Computed values

Calculations on cubic K₃YF₆ (potassium hexafluoroyttrate) (space group Fm-3m) with HSE06 yield a computed VBM–CBM gap of 8.04 eV. With HSE06, we obtain for monoclinic Ag₂BrITe₄ (space group C2) a computed VBM–CBM gap of 1.58 eV. With r²SCAN+rVV10, we obtain for hexagonal Be₃Mo₄S₁₁ (space group P-6) a computed VBM–CBM gap of 1.87 eV. Calculations on tetragonal Cs₂F₅Mn (space group I4mm) with r²SCAN+U yield a computed VBM–CBM gap of 2.50 eV. With HSE06, we obtain for monoclinic As₆Br₂Th₅ (space group C2) a computed VBM–CBM gap of 0.00 eV. Calculations on orthorhombic CMn₂PrSi (space group Cmcm) with PBE (remark: 4f levels left out) yield a computed VBM–CBM gap of 0.00 eV. With r2SCAN, we obtain for tetragonal NiP₂Rb₂ (space group I4/mmm) a computed VBM–CBM gap of 0.36 eV. With HSE06, we obtain for RbLiCl2 (space group Cmcm) a computed VBM–CBM gap of 6.55 eV. With r²SCAN+U, we obtain for LiFeSi2O6 (space group C2/c) a computed VBM–CBM gap of 2.91 eV. Calculations on hexagonal KAu (potassium auride) (space group P6₃/mmc) with BEEF-vdW yield a computed VBM–CBM gap of 0.00 eV. Calculations on orthorhombic FeS₅Ti₂ (space group Cmcm) with PBEsol yield a computed VBM–CBM gap of 0.00 eV. With HSE06, we obtain for K2CrS2 (space group Immm) a computed VBM–CBM gap of 2.75 eV. With r2SCAN, we obtain for hexagonal lanthanum(III) chloride (space group P6₃/m) a computed VBM–CBM gap of 4.34 eV. Experiment gives it a band gap of 7.0 eV. Calculations on tetragonal CrAsO₄ (chromium(III) arsenate) (space group I4₁md) with PBE+U yield a computed VBM–CBM gap of 0.41 eV. Calculations on CaBe2N2 (space group I4/mcm) with HSE06 yield a computed VBM–CBM gap of 2.78 eV. Calculations on orthorhombic CuLi₂Se₄Ta (space group Pma2) with HSE06 yield a computed VBM–CBM gap of 2.87 eV.